Computed values

According to PBE, monoclinic silver telluride (010) (4.5 Å film) has an ionization potential of 4.28 eV. At the r2SCAN+D3(BJ)-ATM level, a two-dimensional (2D) nanosheet of 3R-tungsten disulfide (3 layers) (remark: doubtful) shows an ionization potential of 5.42 eV. When WS2 (R3m) is measured, the ionisation energy is 5.74 eV (film, 1 layer). At the r2SCAN level, GaAl2PAs2 (11-20) in P3m1 (5.9 Å film) shows an ionization potential of 5.60 eV. At the r2SCAN level, the (10-10) surface plane of KAlMo2O8 (potassium aluminum molybdate) in P-3m1 (4.9 Å film) shows an ionization potential of 6.49 eV. At the PBE0@PBE level, vacancy-ordered double perovskite cesium hexabromoplatinate (110) (3.8 Å film) shows an ionization potential of 7.53 eV. At the r2SCAN+rVV10 level, a sheet of W2Mo2Se6TeS (remark: doubtful) shows an ionization potential of 5.43 eV. At the LDA level, a two-dimensional (2D) nanosheet of Hg2GeO4 in Fddd (1 layer) (remark: doubtful: it relaxed to a cell whose proportions differ from the given one's by over 8%) shows an ionization potential of 7.12 eV. At the HSE06@PBE level, the (0001) surface of ilmenite-type LiNbO3 in R-3 (9.5 Å film) shows an ionization potential of 7.94 eV. At the HSE06@PBE level, the (11-20) surface of Cd2SeTe in R3m (6.8 Å film) shows an ionization potential of 5.94 eV. According to HSE06, the (010) surface of Na2CoGaO4 in C2/m (5.9 Å film) has an ionization potential of 5.36 eV. According to revPBE, a sheet of Mo3WS4Se4 (remark: doubtful) has an ionization potential of 5.80 eV. At the PBEsol level, ordered Hf0.5Zr0.5Se2 (100) in I-4m2 (10.5 Å film) shows an ionization potential of 5.78 eV.